{"compound": "NbMoN2", "space_group": "P-3m1", "system": "at 10 GPa", "method": "DFT-r2SCAN", "atomic volume [A^3/atom]": 10.1}
{"compound": "Zr3TiO6Te2", "space_group": "Pm", "method": "DFT-r2SCAN", "atomic volume [A^3/atom]": 16.9}
{"compound": "perovskite MgGeO3", "space_group": "Pnma", "system": "+1.5% uniaxial strain along [001]", "observed": "unstrained MgGeO3 (C2/c): volume = 10.88 Å³/atom (293 K, diffraction)", "method": "rigid-ion Morse (force field)", "atomic volume [A^3/atom]": 9.5}
{"compound": "Cu2CoMnO4", "space_group": "I-4m2", "method": "PW91", "atomic volume [A^3/atom]": 9.9}
{"compound": "Sr2MnVO6", "space_group": "P4/mmm, No. 123", "system": "at 4 GPa", "method": "MACE-MPA-0 (machine-learned potential)", "atomic volume [A^3/atom]": 11.8}
{"compound": "CaPbTi2O5S", "space_group": "Amm2, No. 38", "method": "DFT-PBE", "atomic volume [A^3/atom]": 15.1}
{"compound": "Cu2NiSn", "space_group": "Amm2, No. 38", "system": "+0.75% uniaxial strain along [100]", "observed": "unstrained Cu2NiSn (Fm-3m): volume = 13.26 Å³/atom (diffraction)", "method": "DFT-PBEsol", "atomic volume [A^3/atom]": 13.3}
{"compound": "Ge2SiC", "space_group": "Pmm2, No. 25", "system": "+2% uniaxial strain along [010]", "method": "DFT-r2SCAN", "atomic volume [A^3/atom]": 16.1}